First-principles data

r²SCAN run on Ir2Ti2Ca (space group I4/mmm, #139) finished: DOS within ~0.4 eV of EF = 0.693 states/eV per atom
HSE12s run on RuWTa4, film, in (110) orientation,, ≈9 Å thick, Ru → Co substitution at the outermost Ru sites finished: calculated bandgap energy = 0.00 eV
vdW-DF run on Ti2HfTe4Se2 (space group C2/c, #15) finished: DOS within ~0.4 eV of EF = 0.465 states/eV per atom
r2SCAN+rVV10 run on Ta2Co6B (space group Fm-3m) (remark: doubtful: the average over energy may be far from the value at the Fermi level itself, and can even change the other way) finished: spin polarisation of the electronic states near the Fermi level = -33.33 %
HSE06 run on Cr4CoCuS8 (space group F-43m, #216), neutral interstitial Cu, 28-atom supercell finished: DOS within ~0.4 eV of EF = 0.154 states/eV per atom, spin polarisation of the electronic states near the Fermi level = 83.55 %, net spin magnetisation per cell = 29 Bohr magnetons, max. atomic spin moment ms = 2.991 Bohr magnetons
LDA (VWN) run on Ga2In3Sc3N8 (space group P2/m, #10), neutral In vacancy defect (site 2 of 2), 32-atom supercell (remark: doubtful: the moment doesn't fit the electron count, so bands are partly filled on this k-mesh) finished: net spin magnetisation per cell = 0.850 Bohr magnetons, max. atomic spin moment ms = 0.103 Bohr magnetons
r2SCAN+SOC run on Sc5Ge2Te2 (space group Cmce, #64), Sn on the Ge site, sublattice concentration 1/8 (remark: doubtful: it includes the strain energy of another functional's geometry) finished: substitution energy E_sub = 0.68 eV
optPBE-vdW run on Zn2Sc2O5 (space group P-3m1, #164), (10-10)-oriented surface, slab thickness = 11.0 Å finished: calculated bandgap energy = 2.00 eV
LDA run on Cd2CuP2O8 (space group P-1), (001) surface, 6.5 Å film (remark: doubtful: it includes the strain energy of another functional's geometry) finished: surface energy per unit area = 0.48 J m⁻²
HSE12s run on In4AuNi2 (space group R-3m, #166), (10-11)-oriented surface, slab thickness = 7.2 Å finished: calculated bandgap energy = 0.00 eV
LDA run on Sn6PdPt2 (space group P-3m1, #164), (10-10)-oriented surface, slab thickness = 11.8 Å finished: vacuum work function = 4.62 eV
PBEsol run on orthorhombic Bi2SiO5 (space group Cmc21, #36) finished: directionally averaged hole effective mass (harmonic mean) = 1.322 m_0
PBEsol+DMFT run on MnTl2Cl2Br4 (space group I4/mmm, #139), (101)-oriented surface, slab thickness = 22.8 Å finished: calculated bandgap energy = 1.20 eV
PBEsol run on Zn3Ag4 (space group I4/mmm, #139), neutral Zn vacancy defect (next to 8 Ag and 4 Zn), 35-atom supercell finished: DOS within ~0.4 eV of EF = 0.272 states/eV per atom
PBEsol run on SnPd12Sc3 (space group P4/mmm, #123), neutral Pd vacancy defect (site 3 of 5), 32-atom supercell, referenced to the pure elements finished: formation enthalpy = 2.08 eV
HSE06 run on Rb (space group I4/mmm, #139), (001)-oriented surface, slab thickness = 10.7 Å finished: vacuum work function = 2.13 eV [lab value: Rb (bcc, Im-3m): work function 2.2 eV]
r²SCAN run on alpha-V2O5, As on the O site (2-fold site), sublattice concentration 1/20 finished: substitution energy E_sub = 2.20 eV
LDA run on RhWNb14 (space group Cmmm, #65), neutral C interstitial, 32-atom supercell finished: DOS within ~0.4 eV of EF = 0.944 states/eV per atom
r²SCAN run on Hf7C3 (space group R-3m, #166), Zr on the Hf site (site 4 of 4), sublattice concentration 1/28 finished: DOS within ~0.4 eV of EF = 0.537 states/eV per atom
HSE06 run on Zn2BeTe3 (space group Imm2, #44), (100)-oriented surface, slab thickness = 4.2 Å finished: calculated direct band gap = 3.340 eV
r²SCAN run on inverse Heusler CoMn2Sb, (110)-oriented surface, slab thickness = 8.3 Å finished: magnetic moment = 2.20 μ_B/atom
r²SCAN run on Ir4Zr4Si3Ge (space group Pm, #6) finished: formation energy = -1.15 eV per atom
HSEsol run on Zn5NbZr4 (space group P4/mmm, #123), (110)-oriented surface, slab thickness = 7.1 Å finished: vacuum work function = 4.22 eV
HSE06 run on α-V2Zn3O8 finished: calculated largest spacing between adjacent energy levels near the Fermi level = 4.508 eV, calculated occupied-unoccupied gap = 4.508 eV [lab value: band gap 2.96 eV (powder, UV-vis absorption edge with integrating sphere)]
HSE06 run on Sc4Y (space group I4/m, #87), (110)-oriented surface, slab thickness = 20.7 Å finished: calculated bandgap energy = 0.00 eV
LDA run on beta-ZrSi (space group Cmcm, #63), Bi on the Si site, sublattice concentration 1/12 finished: DOS within ~0.4 eV of EF = 0.417 states/eV per atom
HSE06 run on Al2Cu3CoHf2 (space group P3m1, #156) finished: DOS within ~0.4 eV of EF = 0.383 states/eV per atom
PBEsol run on ZnHg2CdS4 (space group R3m, #160), Ga on the Zn site, sublattice concentration 1/4 finished: substitution energy E_sub = 0.71 eV
PBEsol run on Y2PdIn8 (space group P4/mmm), Ga substituting for In (site 1 of 3), 1 in 24 finished: substitution energy E_sub = 0.00 eV
HSE06 run on Zn2Hg2SeTe3 (space group P1, #1) finished: calculated bandgap energy = 0.73 eV
DD-r2SCANH run on rock salt ZnO finished: calculated largest spacing between adjacent energy levels near the Fermi level = 3.216 eV, calculated occupied-unoccupied gap = 3.216 eV [lab value: ZnO (hexagonal): band gap 3.44 eV (direct, at low temperature)]
SOGGA run on IrBaAs2 (space group Cmcm, #63), (001)-oriented surface, slab thickness = 6.8 Å (remark: doubtful: it includes the strain energy of another functional's geometry) finished: surface energy per unit area = 0.89 J m⁻²